Computed values

| Crystal | Symmetry | Case | experimental value | Functional | Result |
|---|---|---|---|---|---|
| α-SnO | P4/nmm | -0.75% biaxial strain in the (001) plane | unstrained SnO (P4/nmm): band gap 0.7 eV (indirect, optical absorption) | LDA | theoretical band gap 0.00 eV |
| alpha-germanium selenide | Pnma | - | formation enthalpy -50.3 kJ/mol (298.15 K, fluorine combustion calorimetry) | rev-vdW-DF2 | formation energy -0.25 eV/atom |
| rocksalt sodium fluoride | - | 8 GPa | NaF (Fm-3m) at ambient pressure: band gap 11.9 eV | HSEsol | theoretical smallest direct gap 9.280 eV |
| cubic PbLu₃S₄ | Pm3̄m | - | - | r²SCAN | theoretical band gap 0.00 eV |
| orthorhombic Al₆Mn | - | - | - | PBEsol | volume 15.0 Å³/atom |
| double perovskite NbScBa₂O₆ | - | +0.8% biaxial strain parallel to (001) | - | PET-OMat-S+D3(BJ) (machine-learned potential) | energy relative to the unstrained cell 1.715 meV/atom; mean in-plane stress, positive in tension 2.373 GPa |
| rhombohedral ZrSrN₂ | R3̄m | - | a = 3.373, c = 17.676 Å (powder X-ray diffraction) | LDA | density 6.136 g/cm³; mean distance to the nearest neighbour 2.337 Å; lattice constant a 3.328 Å; lattice constant c 17.51 Å; mean distance from the Zr site to its 6 nearest neighbours 2.251 Å |
| rhombohedral GaY₄Sb | R3̄m | - | - | PET-MAD-S 1.6 (machine-learned potential) | volume 30.1 Å³/atom |